AlGa4In3Se8 (P3m1), substitutional Hg on the Ga site (Hg(Ga)) (site 1 of 4), Hg doping level: 8.33% / PBE+D3(BJ) (remark: doubtful) / total spin moment per cell 0.113 μ_B / largest local spin magnetic moment μ_spin 0.009 μ_B
aluminum niobate (Pbcn), substitutional N on the O site (N(O)) (next to 1 Al and 2 Nb), substituted fraction x = 1/32 / r²SCAN / substitutional energy 5.05 eV
NiPd (Pmmn) / PET-OMat-S (machine-learned potential) / mean atomic volume 13.2 Å^3/atom
Ge2Si6Ti5W3 (Pmm2) / LDA (remark: doubtful: it includes the strain energy of another functional's geometry) / heat of formation -0.37 eV per atom
In2SSe (Pmn21) / RPBE (remark: doubtful: it includes the strain energy of another functional's geometry) / heat of formation -0.41 eV per atom
PdAl2 (Fm-3m), (111) surface, 10.3 Å film / AM05 / electron work function 4.00 eV
Ga2H2Sr (P-3m1), neutral vacant Sr site (Va(Sr)), 40-atom simulation cell / r²SCAN / mean outward relaxation of the nearest neighbours around the defect 0.066 Å / maximum change in position of a host atom 0.072 Å
CdMgTe3Zn (P63mc), (10-10) surface plane, film thickness 7.7 Å / revPBE / calculated lowest direct band-gap energy E_dir 1.838 eV
low quartz (silica) / BKS (force field) / mean atomic volume 12.7 Å^3/atom; vs experiment: volume = 12.56 Å³/atom (298 K, diffraction)
Li3Au2F5 (Immm) / PET-MAD-S 1.6 (machine-learned potential) (remark: doubtful: it relaxed to a cell whose proportions differ from the given one's by over 8%) / Γ-point frequency of the computational cell's topmost phonon branch 506.6 cm⁻¹
CrFe2 (P-3m1), (10-10) surface plane, film thickness 13.7 Å / vdW-DF / DOS near E_F (about ±0.2 eV) 1.022 states/eV per atom / degree of spin polarisation around E_F 6.82 % / largest local spin magnetic moment μ_spin 2.357 μ_B
AlLaNi4 (P-6m2), substitutional Cd on the Al site (Cd(Al)), substituted fraction x = 1/6 / GGA-PBEsol / DOS near E_F (about ±0.4 eV) 0.692 states/eV per atom
AsIn4P2Sb (R3m), neutral vacant P site (Va(P)) (site 1 of 2), 32-atom simulation cell / GGA-PBE / mean outward relaxation of the nearest neighbours around the defect -0.303 Å / maximum change in position of a host atom 1.250 Å
Ga2InN6Sc3 (C2/m) / GGA-PBEsol / heat of formation -1.00 eV per atom
AlO3Ti (R3c) / GGA-PBEsol / mean atomic volume 9.5 Å^3/atom
Al, (111) film, about 9 Å thick / SCAN / electron work function 4.00 eV
W (Im-3m), (110) surface, 11.2 Å film / PW91 / DOS near E_F (about ±0.2 eV) 0.672 states/eV per atom
cadmium telluride (P3m1), substitutional In on the Cd site (In(Cd)), substituted fraction x = 1/18 / GGA-PBEsol (remark: doubtful) / substitutional energy 0.79 eV
S4Se4Sn2TiZr, freestanding sheet / WC (remark: doubtful) / electron work function 5.73 eV
orthorhombic platinum silicide, (010) surface plane, film thickness 7.2 Å / GGA-PBEsol / average distance from each atom to its closest neighbor 2.377 Å / z_max − z_min of the slab's atomic positions 5.381 Å / closest atom–atom distance 2.350 Å
Bi3SbTe6, neutral antisite Bi on the Te sublattice (Bi(Te)) (site 2 of 6) in a sheet, 20-atom simulation cell / r²SCAN+rVV10 (remark: doubtful: the moment doesn't fit the electron count, so bands are partly filled on this k-mesh) / total spin moment per cell 0.732 μ_B / largest local spin magnetic moment μ_spin 0.145 μ_B
lithium gallium telluride (R3m), (11-20) surface plane, film thickness 11.0 Å / r²SCAN / CBM depth below vacuum 4.48 eV
LaCuSbO (P4/nmm) / SevenNet-0 (machine-learned potential) / mean atomic volume 21.2 Å^3/atom
iron(II) oxide (Fm-3m) / LDA / DOS near E_F (about ±0.4 eV) 0.876 states/eV per atom / degree of spin polarisation around E_F -73.07 % / largest local spin magnetic moment μ_spin 3.539 μ_B; vs experiment: ordered moment = 4.03 μB (for Fe, for the composition Fe₀.₉₉O, at 8 K, by neutron diffraction, on a powder)
LuNaSSe (I41md), neutral antisite Na on the Lu sublattice (Na(Lu)), 32-atom simulation cell / PBE+D3 (remark: doubtful: the moment doesn't fit the electron count, so bands are partly filled on this k-mesh) / calculated widest DOS gap near the Fermi level E_F 2.064 eV / calculated highest occupied to lowest unoccupied eigenvalue gap 0.000 eV
Au5Sr (P6/mmm), substitutional Cs on the Sr site (Cs(Sr)), Cs doping level: 16.7% / GGA-PBEsol / DOS near E_F (about ±0.4 eV) 0.339 states/eV per atom
Co2Ni2Cu (Immm), (001) surface, 6.2 Å film / GGA-PBEsol / net spin moment 1.00 μ_B/atom
Ir2NiRuSi8 (Cmmm) / r²SCAN / calculated band gap E_g 0.00 eV
S3SeSn2 (Ima2) / GGA-PBE / lattice constant a 7.624 Å / b lattice parameter 10.65 Å / lattice constant c 7.495 Å
Y2O3 (P-421c), (001) surface, 5.9 Å film / GGA-PBEsol / calculated band gap E_g 2.49 eV; vs experiment: bulk Y2O3 (Ia-3): band gap = 5.6 eV (approximate value)
6R-calcium disilicide (R-3m), substitutional Sc on the Ca site (Sc(Ca)), Sc doping level: 25% / vdW-DF-C09 / DOS near E_F (about ±0.4 eV) 0.270 states/eV per atom
wolframite-type ScTaO4 (P2/c), (001) surface, 5.2 Å film / GGA-PBE / average distance from each atom to its closest neighbor 1.908 Å / z_max − z_min of the slab's atomic positions 4.255 Å / closest atom–atom distance 1.835 Å